| compound | symmetry | system | theory | result | expt. |
|---|---|---|---|---|---|
| SnWO5 | Pm | +0.5% biaxial strain in the (001) plane | PBE0@PBE | calculated smallest direct gap 3.329 eV | - |
| tantalum disilicide | #191 | - | DFT (PBEsol) | volume 14 Å³ per atom | TaSi2 (P6422): volume = 14.47 Å³/atom (diffraction) |
| Li2NbAsO6 | R3 | +3% uniaxial strain along [0001], other dimensions held | PET-OMat-S+D3(BJ) (machine-learned potential) | energy relative to the unstrained cell 3.062 meV/atom; uniaxial stress, positive in tension 3.239 GPa | - |
| Mn-Co compound MnCo | #221 | - | r2SCAN meta-GGA | net moment 2.0 μB per atom | - |
| Ti-W-Ru compound TiW4Ru5 | #123 | biaxial ε_∥ = +0.8%, (001) plane | PET-MAD-S 1.6 (machine-learned potential) | volume 15 Å³ per atom | - |
| PbSi4C5 | #82 | - | DFT (PBE) | calculated band gap 1.9 eV | - |
| Co3PdSi4 (cobalt palladium silicide) | #146 | +2% biaxial strain in (10-10), no Poisson relaxation | PET-OMat-S (machine-learned potential) | energy relative to the unstrained cell 12.53 meV/atom; mean in-plane stress, positive in tension 8.142 GPa | - |
| W3Mo | P2/m | -2.4% biaxial strain in the (100) plane | DFT (PBE) | volume 16 Å³ per atom | - |